Computed values

DFT-r2SCAN run on Mo3Pd2N (space group P4132) finished: cell volume per atom = 13.2 Å³/atom [lab value: volume 13.20 Å³/atom (diffraction)]